## ordered Hf0.5Ti0.5SnC2 (#156)
PET-OMat-S (machine-learned potential) results
volume per atom: 15.6 Å³/atom

## Ti3Si4C7 (#160), -2% biaxial strain in the (10-10) plane
DD-r²SCANH results
theoretical bandgap: 1.46 eV

## SnMoS2Te2 (#187)
LDA (VWN) results
theoretical bandgap: 0.00 eV

## Lu3GaC (#221)
PET-OMat-S (machine-learned potential) results
heat of formation: -0.57 eV per atom

## Rb2AgRhF6 (Fm-3m), on the lattice of Cs2AgRhF6
DD-r²SCANH results
theoretical bandgap: 6.11 eV

## ZrSn2S3Se3 (P3m1), -1% biaxial strain in the (0001) plane
DD-r²SCANH results
theoretical min. direct gap: 1.783 eV

## wurtzite aluminium arsenide, -1.2% uniaxial strain along [0001]
GGA-PBEsol results
softest optical mode frequency at q = 0 (negative if unstable): 64.91 cm-1
average lattice thermal conductivity at room temperature: 57.99 W m-1 K-1
lattice thermal conductivity perpendicular to the c axis at room temperature: 58.43 W m-1 K-1
c-axis lattice thermal conductivity at room temperature: 57.12 W m-1 K-1
orientation-averaged phonon thermal conductivity at room temperature for isotopically pure material: 57.99 W m-1 K-1
lab value: unstrained AlAs (F-43m): thermal conductivity 98 W/(m K) (300 K); unstrained AlAs (sphalerite, F-43m): thermal conductivity 84 W/(m K) (300 K)

## Na2YScS4 (#164)
r²SCAN results
remark: doubtful
hole conductivity effective mass (directional harmonic mean): 0.766 m0

## ordered Sr0.5Ca1.5Pb3Ga (#160)
r²SCAN+SOC results
volume per atom: 29.8 Å³/atom

## ordered PbS0.25Se0.5Te0.25 (#10), -0.8% biaxial strain in the (001) plane
PET-OMat-S (machine-learned potential) results
remark: without LO-TO splitting
highest phonon wavenumber at q = 0 (without LO–TO splitting): 158 cm-1

## Ni2AuCd (#123), +0.5% uniaxial strain along [100]
HSE06 results
theoretical bandgap: 0.00 eV

## ordered PtI0.5Br1.5 (#1), -1% biaxial strain in the (001) plane
PET-MAD-S 1.6 (machine-learned potential) results
total energy per atom referenced to zero strain: 0.335 meV atom⁻¹
mean biaxial stress (tension positive): -0.176 GPa

## LiBa2AgBi2 (#187)
HSE06 results
theoretical min. direct gap: 0.359 eV

## ordered Sn0.2Ge0.1Si0.7 (#160)
GGA-PBEsol results
volume per atom: 22.9 Å³/atom

## Cu2CdSnSeTe3 (#8), -3% uniaxial strain along [010]
HISS results
remark: doubtful
theoretical bandgap: 1.07 eV

## PbSn2Se3 (#164)
PET-OMAD-S (machine-learned potential) results
remark: without LO-TO splitting
highest phonon wavenumber at q = 0 (without LO–TO splitting): 149 cm-1

## Mg2GaSi (#38)
SevenNet-l3i5 (machine-learned potential) results
softest optical mode frequency at q = 0 (negative if unstable): 94.71 cm-1

## SrBiBS4 (#12)
r²SCAN results
volume per atom: 23.8 Å³/atom

## Ti2Sn (#194), -3% biaxial strain in the (0001) plane
HSE06 results
volume per atom: 17.1 Å³/atom
lab value: unstrained Ti2Sn (P63/mmc): volume 17.81 Å³/atom (diffraction)

## B19 TiPt
LDA results
remark: doubtful: it includes the strain energy of another functional's geometry
heat of formation: -0.93 eV per atom

## LaCoAl5 (#123)
r²SCAN results
density of states within about 0.2 eV of the Fermi energy: 0.254 states/eV per atom

## LuMoO4Br (#2)
GGA-PBEsol results
theoretical bandgap: 1.92 eV

## Ag2CdGeTe4 (I-42m)
PBEsol+D3(BJ) results
volume per atom: 30.1 Å³/atom

## ordered YAl0.5In0.5O3 (#14)
r²SCAN results
softest optical mode frequency at q = 0 (negative if unstable): 101.2 cm-1
mean electronic dielectric constant ε∞: 4.021
static refractive index n(0) averaged over directions: 2.005